Simulation summary

With DFT-LDA, we obtain for hexagonal trimanganese silicide [P6_3/mmc, #194] (120-degree spin ordering) (remark: doubtful) a volume per atom of 10.4 Å³/atom. As measured, Mn3Si (Fm-3m) has a volume of 11.71 Å³/atom (diffraction).

With PET-OMAD-S (machine-learned potential), we obtain for trigonal Au2 Ca3 Hg2 Sb4 [P-3m1, #164] a volume per atom of 26.0 Å³/atom.

Calculations on tetragonal Al2 Co1 Fe1 [P4/mmm, #123] with r²SCAN (remark: doubtful) yield a volume per atom of 11.6 Å³/atom.

Calculations on LiCdI3 [C2/m] (-1.6% uniaxial strain along [100]) with HSE06+D3 yield a volume per atom of 37.6 Å³/atom.

With vdW-DF3-opt1, we obtain for monoclinic Ba6 S1 Se4 [C2/m, #12] a volume per atom of 37.6 Å³/atom.

Calculations on triclinic C8H7BrO2 [P-1, #2] (pressurized to 4 GPa) with r2SCAN+D3(BJ) yield a volume per atom of 8.7 Å³/atom. Experimentally, C8H7BrO2 (P-1) at ambient pressure has a volume of 10.70 Å³/atom (173 K, diffraction).

With MACE-MPA-0 (machine-learned potential), we obtain for Li2AgAsSeS3 [Cm] a volume per atom of 22.5 Å³/atom.

With PET-OMAD-S (machine-learned potential), we obtain for tetragonal Ir1 Pt3 Sr2 Tl4 [P-4m2, #115] a volume per atom of 23.3 Å³/atom.

With GGA-PBEsol, we obtain for orthorhombic Pd1 Si2 Zr2 [Immm, #71] (pressurized to 4.5 GPa) a volume per atom of 16.2 Å³/atom.

Calculations on tetragonal Cd1 Mn1 Pt2 [P4/mmm, #123] with HISS yield a volume per atom of 16.1 Å³/atom.

Calculations on CsCl-type TiRu with DFT-LDA yield a volume per atom of 13.9 Å³/atom. In experiments on it, the volume is 14.42 Å³/atom (diffraction).

Calculations on orthorhombic Au1 Cd3 Sr4 [Pmm2, #25] with HSE yield a volume per atom of 34.8 Å³/atom.

Calculations on pyrochlore Pb2Ta2O7 [Fd-3m] with HSE yield a volume per atom of 14.0 Å³/atom.

Calculations on monoclinic S1 Se3 Sn1 Zr1 [Cm, #8] (+0.8% biaxial strain parallel to (100)) with HSE06+D3(BJ) yield a volume per atom of 24.2 Å³/atom.

With MACE-MPA-0 (machine-learned potential), we obtain for tetragonal Ba1 Ge3 Pt1 [I4mm, #107] a volume per atom of 22.2 Å³/atom. When Ba1 Ge3 Pt1 (I4mm) is measured, the volume is 21.31 Å³/atom (293 K, diffraction).

Calculations on In2ZnSiO4 [C2/m] with GAM yield a volume per atom of 12.8 Å³/atom.

Calculations on CrSe [I-4m2] with DFT-LDA yield a volume per atom of 19.4 Å³/atom. In the lab, CrSe (P63/mmc) shows a volume of 17.97 Å³/atom (diffraction).

With PET-OMAD-S (machine-learned potential), we obtain for Tl2PbSe3 [C2/m] a volume per atom of 27.0 Å³/atom.

With r²SCAN, we obtain for trigonal F6 Pt1 Ru1 [P312, #149] a volume per atom of 11.9 Å³/atom.

Calculations on cubic ordered Si0.5Sn0.5 [Fm-3m, #225] with DFT-LDA yield a volume per atom of 21.4 Å³/atom.

With GGA-PBEsol, we obtain for orthorhombic sodium metatantalate [Pnma, #62] (pressurized to 3 GPa) a volume per atom of 12.4 Å³/atom. Measurements on NaTaO3 (Pnma) at ambient pressure find a volume of 12.54 Å³/atom (diffraction).

With PET-OMat-S (machine-learned potential), we obtain for V7Mo2 [C2/m] (at 6 GPa) a volume per atom of 13.5 Å³/atom.

With GGA-PBEsol, we obtain for Zr4Fe7Ge6 [Im-3m] (remark: doubtful) a volume per atom of 14.1 Å³/atom.

With PET-OMat-S (machine-learned potential), we obtain for orthorhombic Ag1 Al1 Cu1 Pt1 [Pmmm, #47] a volume per atom of 14.7 Å³/atom.

Calculations on Fe9Ge [C2/m] (+0.8% uniaxial strain along [001]) with GGA-PBEsol yield a volume per atom of 11.2 Å³/atom.

With HSE06+D3, we obtain for trigonal S2 Se4 W3 [P3m1, #156] (+1.5% axial strain in the [11-20] direction) a volume per atom of 20.2 Å³/atom.

Calculations on CdIn2S4 [R-3m] with HSE06+D3 yield a volume per atom of 21.9 Å³/atom. Measurements on CdIn2S4 (Fd-3m) find a volume of 22.48 Å³/atom (diffraction).

With r²SCAN, we obtain for tetragonal Ga1 Si1 [I-4m2, #119] a volume per atom of 16.8 Å³/atom.

Calculations on cubic ordered Ge0.5Si0.5O2 [F-43m, #216] with r²SCAN yield a volume per atom of 18.7 Å³/atom.

With DFT-LDA, we obtain for hexagonal zirconium monosulfide [P6_3mc, #186] a volume per atom of 20.4 Å³/atom. When ZrS (P4/nmm) is measured, the volume is 19.88 Å³/atom (diffraction).

Calculations on tetragonal Mg2 Pt9 Ru1 [P4/mmm, #123] with HSE yield a volume per atom of 14.9 Å³/atom.

Calculations on tetragonal Ag1 Co2 Ni1 [P4/mmm, #123] with SOGGA11 yield a volume per atom of 13.3 Å³/atom.